DFT results

trigonal NbVCN [P3m1] by GGA-PBEsol => formation energy -0.73 eV per atom
MAX-phase Ti2GaC by PW91 => volume 13.8 Å³ per atom
rutile-type iridium oxide by GGA-PBEsol => resistivity times mean free path, ρλ (along c) 15.48 10⁻¹⁶ Ω m²
cubic Y4PS3 [Pm-3m] by GGA-PBEsol => transverse speed of sound in a polycrystal 3.507 km/s, elastic Debye temperature 422.2 K
Zr2Ga [I4/mcm] by GGA-PBEsol => density of states within about 0.2 eV of the Fermi level 0.924 states/eV per atom, Drude plasma energy (mean over directions) 4.005 eV, Drude plasma energy (in the basal plane) 3.548 eV, Drude plasma energy (along c) 4.790 eV, resistivity times mean free path, ρλ (mean over directions) 12.02 10⁻¹⁶ Ω m², resistivity times mean free path, ρλ (in the basal plane) 14.55 10⁻¹⁶ Ω m²
tetragonal Cs2HgO2 (cesium mercury oxide) [I4/mmm] by r²SCAN (remark: doubtful) => density 5.786 g/cm³
delafossite InCuO2 [R-3m] by GGA-PBE => volume 14.5 Å³ per atom; vs experiment: volume = 13.60 Å³/atom (diffraction)
zinc telluride (ZnTe), +1.6% biaxial (001) strain at constant perpendicular cell length by HSE06@PBE => calculated band gap 2.01 eV; vs experiment: unstrained ZnTe (F-43m): band gap = 2.39 eV (2 K)
hcp lanthanum, at 4 gigapascals by r²SCAN => volume 32.7 Å³ per atom; vs experiment: La (Fm-3m) at ambient pressure: volume = 37.30 Å³/atom (diffraction)
hexagonal titanium monoxide (TiO) [P63/mmc] by GGA-PBEsol => bulk modulus 250 GPa
zinc-blende AlAs [F-43m], at 4 GPa by DFT-LDA => hole mass (harmonic mean over directions) 0.244 m_e
tetragonal NaMgAs (sodium magnesium arsenide) [P4/nmm] by HSE06@PBE => calculated band gap 1.76 eV
tetragonal LiAgIn2Te4 (lithium silver indium telluride) [I-4] by GGA-PBEsol => volume 32.7 Å³ per atom
hexagonal LaCu2 intermetallic [P6/mmm], at 5 gigapascals by DFT-LDA => density of states within about 0.2 eV of the Fermi level 0.604 states/eV per atom, mean Fermi velocity 5.353 10⁵ m/s
Zr3MoAl2N2 [P3m1] by GGA-PBEsol => formation energy -0.97 eV per atom
C15 SrPt2 by GGA-PBEsol => phonon-limited resistivity at 300 K 27.2 μΩ cm
6H-silicon carbide [P63mc], ε_[0001] = +3%, uniaxial by GGA-PBEsol => hole mass (harmonic mean over directions) 0.693 m_e, energy relative to the unstrained cell 14.66 meV/atom, uniaxial stress, positive in tension 15.16 GPa; vs experiment: SiC (6H, P63mc): hole mass = 1 m_e (p-type, Hall measurements)
rock-salt SrSe [Fm-3m], -2.4% uniaxial strain along [110] by PBE0@PBE => calculated band gap 3.65 eV; vs experiment: unstrained SrSe (NaCl type, Fm-3m): optical gap = 3.73 eV (300 K, absorption edge)
rhombohedral CsO3Br [R3m] by LAK (remark: doubtful: it includes the strain energy of another functional's geometry) => formation energy -0.83 eV per atom; vs experiment: formation enthalpy = -0.779 eV/atom (hexagonal)
vacancy-ordered double perovskite rubidium hexachlorostannate, at 0.5 gigapascals by r²SCAN => lattice constant a 10.05 Å, density 3.284 g/cm³, mean distance to the nearest neighbour 2.690 Å, shortest distance from Rb to its first shell of neighbours 3.555 Å, longest distance from Rb to its first shell of neighbours 3.555 Å, change in volume -2.992 %; vs experiment: Rb2SnCl6 (K2PtCl6 type (J11), Fm-3m) at ambient pressure: a = 10.12 Å
CaF2-type PtGa2, +1.12% shear deformation between [110] and [001] by GGA-PBEsol => lowest optical phonon at the zone centre (negative if imaginary) 165.7 cm⁻¹, electron-phonon coupling constant λ 0.659, electrons' mean free path at 300 K 7.756 nm
trigonal VNbC (vanadium niobium carbide) [P3m1] by r²SCAN => Poisson's ratio (Hill average) 0.314, longitudinal speed of sound in a polycrystal 7.233 km/s, transverse speed of sound in a polycrystal 3.766 km/s, elastic Debye temperature 540.6 K
aluminum (Al), +0.5% biaxial strain parallel to (110) by RPBE (remark: doubtful: the k-mesh, or the interpolation on it, may be too coarse) => energy relative to the unstrained cell 0.165 meV/atom, mean in-plane stress, positive in tension 0.557 GPa
cubic HfZr3N4 (hafnium zirconium nitride) [Pm-3m] by GGA-PBEsol => bulk modulus 276 GPa